Computed values

With PBE, we obtain for SrPtAs (strontium platinum arsenide) (space group P6_3/mmc) a lattice constant a of 4.290 Å, a lattice constant c of 9.106 Å, a density of 8.182 g/cm³, a mean distance to the nearest neighbour of 2.773 Å and a mean distance from Pt to its 3 nearest neighbours of 2.477 Å. In the lab, it shows a = 4.245, c = 8.951 Å (single crystal, 298 K, single-crystal X-ray diffraction). Calculations on arsenolamprite (As) with PBE+D3(BJ) yield a density of states within about 0.2 eV of the Fermi level of 0.085 states/eV per atom. With PBE+D3(BJ), we obtain for argutite (GeO2) a calculated widest gap near the Fermi level of 1.619 eV and a calculated gap between filled and empty levels of 1.619 eV. When it is measured, the band gap is 4.68 eV (rutile). Calculations on an Ag(Cd) center in CsNiCl3-type CdCsBr3 (1 of 6 replaced) with PBEsol yield a lattice constant a of 7.614 Å, a lattice constant c of 6.760 Å, a mean distance from the doped site to its 6 nearest neighbours of 2.750 Å and a change in volume per atom of -0.240 %. With GFN1-xTB (tight binding), we obtain for Si4C2SnGe (space group Pm) (remark: doubtful: the gap is so narrow that the bands may be inverted) a hole mass (harmonic mean over directions) of 0.464 m_e. With r²SCAN, we obtain for In2GaB2AlAs6 (space group Cm) an electron effective mass of 0.31 m_e. Calculations on a (110) slab of Ru-Ni-Al compound RuNiAl2 (approx. thickness 10 Å, Cu instead of the outermost Al) with PBEsol yield a magnetic moment of 0.02 μB/atom. With PBE+D3, we obtain for a sheet of InGaSSe (space group R3m) (1 layer) (remark: doubtful) an ionization potential of 5.87 eV. Calculations on LaScAlGaO6 (space group R3) with AM05 (remark: doubtful) yield a hole mass (harmonic mean over directions) of 1.984 m_e. Calculations on a two-dimensional crystal of Ge3Si3P4As2 with r²SCAN (remark: doubtful) yield an electron affinity of 3.84 eV. Calculations on GaAl2P3 (gallium aluminum phosphide) (space group I-4m2) with PBE yield a lattice constant a of 3.895 Å, a lattice constant c of 16.50 Å, a density of 2.873 g/cm³, a mean distance to the nearest neighbour of 2.382 Å and a shortest distance between two atoms of 2.380 Å. Calculations on a (11-20)-oriented wurtzite InN surface (space group P6_3mc) (5.3 Å thick layer) with RPBE yield an electron affinity of 4.57 eV. In experiments on InN (P63mc), the electron affinity is 5.8 eV (approximate value). With rSCAN, we obtain for C40 NbSi2 (space group P6222) a calculated band gap of 0.00 eV. In the lab, it shows a band gap of 0 eV (a metal, no gap). With r²SCAN, we obtain for Ta2NbN3 (space group P-62c) (remark: doubtful: it includes the strain energy of another functional's geometry) a formation energy of -1.35 eV/atom. Calculations on a neutral Na vacancy in Na2Ti2Sb2O (space group I4/mmm) (35-atom cell, from the pure elements) with r2SCAN+rVV10 (remark: doubtful: it includes the strain energy of another functional's geometry) yield a formation energy of 1.13 eV. With r2SCAN+D3(BJ), we obtain for a two-dimensional crystal of 4Hb-TaSe2 (thickness of 4 layers) a density of states within about 0.2 eV of the Fermi level of 0.620 states/eV per atom. Calculations on a two-dimensional crystal of BiSnSbTe4 (space group R3m) (1 ML) with r²SCAN yield a calculated band gap of 0.89 eV. With PBEsol, we obtain for a neutral V(C) center in Si5C (space group I-4m2) (30-atom simulation cell) a mean outward shift of the defect site's first shell of neighbours of 0.080 Å and a largest shift of a host atom of 0.334 Å. Calculations on ReMoS2Te2 (space group Imm2) with LAK (remark: doubtful: the average over energy may be far from the value at the Fermi level itself, and can even change the other way) yield a density of states within about 0.4 eV of the Fermi level of 0.366 states/eV per atom. Calculations on a neutral V(Ge) center in WGeSi (space group I4mm) (pure-element reservoirs, 27-atom supercell) with PET-OMat-S (machine-learned potential) yield a formation energy of 1.67 eV. Calculations on Zn4Hg4Se3STe4 (space group Pm) with PBE yield a formation energy of -0.33 eV/atom. With rev-vdW-DF2, we obtain for a two-dimensional crystal of Sn2HfSSe5 (space group Cm) (thickness of 2 layers) an electron affinity of 5.78 eV. Calculations on a Se(Te) center in Cd3ZnTe4 (cadmium zinc telluride) (space group P-43m) (1 of 16 replaced) with PBE yield a substitution energy of -0.29 eV. Calculations on a Ti(In) center in InSb (indium antimonide) (space group Cmc2_1) (doped with 25% titanium and biaxially strained by +3.6% in the (11-20) plane) with PBE (remark: doubtful) yield a lattice constant a of 4.477 Å. Calculations on GeSb2Te4 (space group R3m) with rev-vdW-DF2 yield a lattice constant a of 4.282 Å, a lattice constant c of 41.23 Å, a density of 6.288 g/cm³, a mean distance to the nearest neighbour of 2.993 Å and a mean spacing of the layers of 13.74 Å. Measurements on GeSb2Te4 (stable, layered, R-3m) find a density of 6.467 g/cm³ (calculated from lattice parameters). Calculations on a neutral Sn(Bi) center in BiSnSbSe4 (space group R3m) (28-atom simulation cell) with rev-vdW-DF2 yield a mean outward shift of the defect site's first shell of neighbours of -0.005 Å and a largest shift of a host atom of 0.108 Å. Calculations on the (001) surface of GeSiO4 (space group P21) (14.1 Å film) with PBEsol yield a surface energy of 1.58 J/m2. Calculations on a two-dimensional crystal of CrOCl (space group Pmmn) (1 ML) with vdW-DF-C09 yield an electron affinity of 5.00 eV. With SevenNet-l3i5 (machine-learned potential), we obtain for Cs2PbSnI4Br2 (space group Pmmm) a formation energy of -1.17 eV/atom. With PBE, we obtain for Na2TaNbO6 (sodium tantalum niobium oxide) (space group R-3) a calculated widest gap near the Fermi level of 2.268 eV and a calculated gap between filled and empty levels of 2.268 eV. Calculations on GaTlSeTe (space group Fmmm) with MACE-MPA-0 (machine-learned potential) yield a volume of 30.7 Å³/atom. With HSE06@PBE, we obtain for a (11-20)-oriented CdMgSSe surface (space group P3m1) (12.5 Å thick layer) a calculated band gap of 3.08 eV.